First-principles data

- intermetallic Zr$_2$Be$_{17}$ (R$\bar{3}$m, no. 166): DFT-r2SCAN volume 9.4 Å³ per atom
- Li5Te2Br (Imm2): DFT-r2SCAN volume 24.5 Å³ per atom
- Ca15Mg6Sb4As2S12 (C2/m): r2SCAN+rVV10 volume 24.3 Å³ per atom
- Cr$_2$K$_2$AsS$_3$ (R$\bar{3}$m, no. 166): DFT-r2SCAN volume 21.1 Å³ per atom
- Ta$_3$Au$_2$C$_2$ (tantalum gold carbide) (P$\bar{3}$m1, no. 164): DFT-r2SCAN volume 14.2 Å³ per atom
- Ga$_2$In$_6$Ag$_2$As$_7$Te$_3$ (C2, no. 5): DFT-r2SCAN volume 28.6 Å³ per atom
- intermetallic Ba$_2$Zr$_2$Al$_7$Bi (P$\bar{3}$m1, no. 164): DFT-r2SCAN volume 26.8 Å³ per atom
- clinoenstatite (magnesium metasilicate): DFT-r2SCAN volume 10.4 Å³ per atom; vs experiment: volume 10.45 Å³/atom (diffraction)
- Mg5Tl2In12Si5Sb4P20 (I-42m): DFT-r2SCAN volume 25.5 Å³ per atom
- Li$_6$MgTe$_4$ (lithium magnesium telluride) (Cmcm, no. 63): r2SCAN+rVV10 volume 25.1 Å³ per atom
- ScZrTi$_2$N$_4$ (scandium zirconium titanium nitride) (R$\bar{3}$m, no. 166): DFT-r2SCAN volume 10.5 Å³ per atom
- Zn2Ta2NF11 (C2): DFT-HSE06 volume 15.7 Å³ per atom